GGA-PBE gives rhombohedral As2Bi2GaIn3 [R3m] (using the In3GaAs2Sb2 cell parameters) a computed band gap E_g of 0.0 eV.
MACE-MPA-0 (machine-learned potential) gives orthorhombic LuNbO4 [Cmmm] an E_form of -3.2 eV per atom.
GGA-PBE predicts that tetragonal Ba2O6PbSn [P4/mmm] (remark: doubtful) has an average DOS within approximately ±0.2 eV of the Fermi level of 0.107 states/eV per atom.
r²SCAN predicts that orthorhombic AlKO6Ru2 [Imm2] (biaxially strained by +0.5% in the (001) plane) has a length of lattice vector a of 5.830 Å, a cell length b of 7.243 Å, a cell length c of 5.143 Å, a volumetric mass density of 5.570 g/cm3, a ⟨d_NN⟩ of 1.914 Å and a shortest bond length from K to its first coordination sphere of 2.300 Å.
GGA-PBE gives cubic perovskite AlO3Y (at 2 GPa) (remark: doubtful: it includes the strain energy of another functional's geometry) a ΔH relative to R-3c of 102.2 meV/atom.
GGA-PBEsol predicts that half-Heusler InLiSn has an E_form of -0.2 eV per atom.
HSE06@PBE gives inverse spinel Mg2O4Sn [Imma] a computed band gap E_g of 4.2 eV.
GGA-PBEsol predicts that tetragonal AsIn3Sb2 [I-4m2] ((100) in-plane biaxial strain of +1.5%, no out-of-plane cell relaxation) has an E(ε) − E(0) of 4.730 meV/atom and a direction-averaged in-plane stress σ_ip (positive for tension) of 1.528 GPa.
CHGNet 0.3.0 (machine-learned potential) gives rhombohedral Si7Sn [R3] (using the GeSi7 cell parameters) (remark: without LO-TO splitting) a top zone-centre optical mode of 366 1/cm.
SevenNet-0 (machine-learned potential) predicts that tetragonal Ba3O7OsZr [I4mm] (remark: without LO-TO splitting) has a top zone-centre optical mode of 623 1/cm.
SCAN predicts that MoReS3Se [Pmm2] (-2.4% biaxial strain in the (010) plane) has an average DOS within approximately ±0.4 eV of the Fermi level of 0.370 states/eV per atom.
PET-MAD-S 1.6 (machine-learned potential) predicts that tetragonal As2CdPb [P-4m2] (remark: without LO-TO splitting) has a top zone-centre optical mode of 198 1/cm.
DFT-LDA predicts that Pb4Cd2Se4TeS [Amm2] (remark: doubtful: it includes the strain energy of another functional's geometry) has an E_form of -0.4 eV per atom.
GGA-PBEsol gives monoclinic HfN6Zr5 [C2/m] (+1% [010] uniaxial strain) a length of lattice vector a of 5.552 Å, a cell length b of 9.741 Å, a cell length c of 5.552 Å, a volumetric mass density of 8.440 g/cm3, a ⟨d_NN⟩ of 2.252 Å and a shortest bond length from Zr to its first coordination sphere of 2.268 Å.
Measurements on Cs2CuNbSe4 (Fddd) find a = 5.804, b = 14.486, c = 25.418 Å (293 K, X-ray diffraction, on the paper's own axes). GGA-PBEsol predicts that orthorhombic Cs2CuNbSe4 [Fddd] (at 1 GPa) has a length of lattice vector a of 5.696 Å, a cell length b of 14.09 Å, a cell length c of 24.56 Å, a volumetric mass density of 4.977 g/cm3, a ⟨d_NN⟩ of 2.700 Å and a shortest bond length from Se to its first coordination sphere of 2.405 Å.
GGA-PBEsol predicts that tetragonal AgGaY2 [P4/mmm] (at 1.5 GPa) has a min. optical phonon freq. at Γ (imag. as negative) of 99.98 1/cm.
GFN1-xTB (tight binding) gives trigonal Mo3S7SeW [P3m1] (-4.5% [1-100] uniaxial strain) (remark: doubtful: it relaxed to a cell whose proportions differ from the given one's by over 8%) an E(ε) − E(0) of 18.79 meV/atom and a uniaxial tensile stress (negative in compression) of -7.819 GPa.
MACE-MPA-0 (machine-learned potential) predicts that CaPdCoAs2 [I-4m2] has an atomic volume of 18 Å^3/atom.
GW (G₀W₀@PBE) gives Ga4Al2P5As [Cm] (-1% biaxial strain in the (001) plane) a computed minimum direct band gap of 2.213 eV.
GGA-PBE gives MnZn5O6 [Cm] (remark: not the ground state) an E_form of -1.4 eV per atom.
MACE-MPA-0 (machine-learned potential) predicts that hcp Cd (biaxially strained by -1% in the (0001) plane) has a min. optical phonon freq. at Γ (imag. as negative) of 29.59 1/cm.
Experimentally, SiO2 (P3221) has an optical gap of 9.65 eV (low-loss EELS onset). revPBE gives SiO2 [P6522] a computed band gap E_g of 5.8 eV.
rVV10 predicts that orthorhombic CHfNTa [Pmm2] has an atomic volume of 12 Å^3/atom.
GGA-PBE gives hexagonal AuNiSn2 [P-6m2] an atomic volume of 20 Å^3/atom.
GGA-PBEsol predicts that tetragonal CNZr2 [P4/mmm] (+3% [001] uniaxial strain) has an atomic volume of 13 Å^3/atom.
PBEsol+D3(BJ) gives trigonal CdSeTeZn [P3m1] (biaxially strained by -1.5% in the (10-10) plane) (remark: doubtful: it includes the strain energy of another functional's geometry) an E(ε) − E(0) of -8.302 meV/atom.
HSE06@PBE predicts that CuAu-ordered AlAs2Ga has a computed band gap E_g of 1.6 eV.
PET-OMat-S (machine-learned potential) gives rhombohedral FeMn3Si4 [R3] an E_form of -0.5 eV per atom.
As measured, PtZn (P4/mmm) has a = 2.864, c = 3.51 Å (diffraction). GGA-PBE gives L10 PtZn (remark: doubtful) a cell length c of 3.539 Å.
GGA-PBE predicts that tetragonal LaNaO6Zr2 [I-42m] ((001) in-plane biaxial strain of +3%, no out-of-plane cell relaxation) has a ⟨d_NN⟩ of 2.227 Å, a shortest bond length from Na to its first coordination sphere of 2.756 Å and a distance from Na to its farthest first-shell neighbor of 2.953 Å.
mBJ predicts that orthorhombic Ge2O6SiZr [Pmm2] has a directional harmonic mean hole mass ⟨1/m_h*⟩⁻¹ of 0.713 mₑ.
PBE+U predicts that a 2D slab of CrO6W (using the WMoO6 cell parameters) (remark: doubtful) has a conduction band minimum below the vacuum level of 8.1 eV.